Calculated properties

Task: estimate the PET-OMat-S (machine-learned potential) result for Al<sub>2</sub>Te<sub>5</sub> in No. 87.
Answer: bulk modulus B 14 GPa

Experiment gives MgGeN2 (Pna21) a band gap of 4.28 eV (film, optical transmittance).
Q: What does DD-r²SCANH give for Mg-site Cd in wurtzite-derived magnesium germanium nitride (x_Cd = 25%)?
A: The calculated largest gap near E<sub>F</sub> is 4.155 eV and the calculated energy separation between the highest filled and lowest empty states is 4.155 eV.

Q: What does DFT-LDA give for AgCu<sub>4</sub>Zn<sub>5</sub> in No. 123 (remark: doubtful: it includes the strain energy of another functional's geometry)?
A: The formation energy per atom is -0.10 eV atom⁻¹.

Task: estimate the PET-MAD-S 1.6+D3(BJ) (machine-learned potential) result for CsHg<sub>2</sub>InSe<sub>4</sub> in No. 23.
Answer: volume 33.5 A^3/atom